First-principles data

TaSbO5 (space group I4mm, no. 107) was studied in PBE, where its calculated Eg equals 1.68 eV.
Ni2Pb3O8 (space group C2, no. 5) was studied in PBE+U, where its magnetic moment equals 0.00 μB/atom.
Within PET-OMat-S (machine-learned potential), Cd3ZnSe4 (space group P-43m) is found to have a cell volume per atom of 28.2 Å³ per atom.
lutetium(III) fluoride (LuF3) (space group P-3m1, no. 164) (+3% shear strain between [1-100] and [11-20]) was studied in PBEsol, where its strain energy per atom equals 2.315 meV/atom and its shear stress τ equals 1.791 GPa.
Within LDA+SOC, LiAl2 (space group Fm-3m) is found to have a density of states within about 0.2 eV of the Fermi energy of 0.377 states/eV per atom and an avg. Fermi velocity vF of 10.87 10⁵ m/s.
Within SevenNet-l3i5 (machine-learned potential), MgScGaO4 (space group R3m) (+3% biaxial strain in the (0001) plane, other dimensions held) is found to have a strain energy per atom of 21.73 meV/atom and an average in-plane normal stress (+ tensile, − compressive) of 9.321 GPa.
Sr5MoV4O15 (space group C2/m, no. 12) was studied in PBE+U, where its calculated k-mesh bandgap (can be wider than the actual bandgap, values under 0.1 eV given as 0) equals 0.54 eV.
Within r2SCAN+rVV10, Al3N2P (space group Amm2, no. 38) is found to have a CBM effective mass of 0.25 m_0.
Al3P2As (space group P3m1, no. 156) (-2.4% biaxial strain in the (0001) plane) was studied in GW (G₀W₀@LDA), where its calculated Eg equals 1.55 eV.
Cd4Mn2O7 (space group Cmce) was studied in PBE+U, where its E_f equals -1.52 eV per atom.
ordered Zr0.5Ti0.5N (space group Cmmm, no. 65) (-0.5% biaxial strain in the (010) plane) was studied in PBEsol, where its cell volume per atom equals 10.5 Å³ per atom.
Within r2SCAN+D3(BJ), ordered SnS0.5Se1.5 (space group P-6m2, no. 187) (on the lattice of W2SSe3) is found to have a nearest-neighbor distance averaged over all atoms of 2.668 Å and an average distance from the Sn site to its 6 nearest neighbors of 2.669 Å.
CaY2Ta2O9 (space group I4/mmm, no. 139) (at 4 GPa) was studied in vdW-DF-cx, where its CBM effective mass equals 0.41 m_0.
Within PBEsol, AgAl3 (space group I4/mmm, no. 139) is found to have a resistivity–mean free path product in the basal plane of 6.530 10⁻¹⁶ Ω m² and a ρλ figure of merit for c-axis transport of 7.204 10⁻¹⁶ Ω m².
Within PBE+D3(BJ), NbMoS3Se (space group P3m1, no. 156) (+1.2% biaxial strain in the (0001) plane) is found to have a lattice parameter a of 3.290 Å, a c of 12.12 Å, a crystal density of 5.323 g/cm^3, a nearest-neighbor distance averaged over all atoms of 2.462 Å, a distance from niobium to the closest atom in its first coordination shell of 2.447 Å and a maximum first-shell Nb–neighbour separation r_max of 2.585 Å.
Ga2AlSb3 (space group I-4m2, no. 119) was studied in PBEsol, where its bulk modulus B0 equals 53 GPa.
MgScLuO4 (space group I4mm, no. 107) was studied in MS2, where its calculated Eg equals 2.97 eV.
ordered AgCl0.5Br0.5 (space group Imma, no. 74) (+1.2% biaxial strain in the (001) plane) was studied in PBE, where its maximum first-shell Ag–neighbour separation r_max equals 2.930 Å and its out-of-plane strain normal to (001) equals -1.632 %.
rutile titanium(IV) oxide (space group P4_2/mnm, no. 136) (-1.5% uniaxial strain along [001]) was studied in PBEsol, where its cell volume per atom equals 10.3 Å³ per atom. As measured, unstrained TiO2 (P42/mnm) has a volume of 10.41 Å³/atom (diffraction).
YLuO3 (space group P3m1, no. 156) was studied in HSE06, where its calculated Eg equals 5.96 eV.
Within PBEsol, InGaAl4Sb6 (space group P3m1, no. 156) (remark: doubtful: the gap is so narrow that the bands may be inverted) is found to have a CBM effective mass of 0.05 m_0.
Within PBE, Pd3Nb2S8 (space group Pbam, no. 55) (-2.25% biaxial strain in the (001) plane) is found to have a lattice parameter a of 10.55 Å, a lattice constant b of 14.57 Å, a c of 3.495 Å, a crystal density of 4.707 g/cm^3, a nearest-neighbor distance averaged over all atoms of 2.369 Å and a distance from palladium to the closest atom in its first coordination shell of 2.332 Å.
CaYAl8 (space group Cmmm, no. 65) was studied in PBE, where its maximum first-shell Y–neighbour separation r_max equals 3.557 Å.
cubic lead(II) zirconate was studied in r2SCAN+rVV10, where its E_f equals -2.71 eV per atom.